formula & symmetry & system & functional & remark & result & experimental value \\
\hline
orthorhombic ZnMgO$_2$ & Pmc2$_1$, #26 & uniaxially strained by +1% along [100] & rigid-ion Morse (force field) & - & volume 11.9 Å3/atom & - \\
NaNbO2S & P4/mmm & - & PET-OMat-S (machine-learned potential) & without LO-TO splitting & highest-frequency Γ mode without LO–TO splitting 420 1/cm & - \\
hexagonal TaFeS$_2$Te$_2$ & P-6m2, #187 & - & rev-vdW-DF2 & - & ρ 7.381 g/cm³; mean nearest-neighbor separation 2.561 angstrom; cell parameter a 3.401 angstrom; c-axis length 12.49 angstrom; mean distance d$_{avg}$ of the 6 nearest atoms from the Ta site 2.792 angstrom & - \\
rocksalt titanium mononitride & Fm-3m, #225 & shear strain of +3.6% between the [110] and [001] directions & DFT-PBEsol & - & near-Fermi-level density of states (DOS, window half-width ≈ 0.2 eV) 0.420 states/eV per atom; mean magnitude of the group velocity on the Fermi surface 7.034 10⁵ m/s & - \\
RbCu4Te3 & P4/mmm & +4.5% biaxial strain in the (001) plane & DFT-r2SCAN & - & calculated band-gap energy 0.00 eV & - \\
rhombohedral Pb$_2$SSe & R-3m, #166 & initial symmetry R-3m & DFT-r2SCAN & - & formation energy per atom -0.68 eV atom⁻¹ & - \\
tsumoite (bismuth monotelluride) & - & biaxial ε$_∥$ = +2.4%, (0001) plane & GFN1-xTB (tight binding) & - & strain energy 5.400 meV atom⁻¹; avg. in-plane stress (+ = tension) 1.185 GPa & - \\
orthorhombic ruthenium diboride & Fddd, #70 & - & PET-OMat-S (machine-learned potential) & - & G$_H$ 178.7 GPa; polycrystalline Young's modulus (Hill) 444.9 GPa; Poisson's ratio (Voigt–Reuss–Hill average) 0.245; polycrystalline longitudinal sound velocity 8.361 km s⁻¹; isotropic aggregate V$_S$ 4.860 km s⁻¹; elastic-constant Debye temperature T$_D$ 772.5 K & RuB2 (Pmmn): Young's modulus 366 GPa (polycrystal, nanoindentation); RuB2 (orthorhombic layered, puckered boron honeycomb, Pmmn): Debye temperature 720 K (calorimetric, low-temperature heat capacity) \\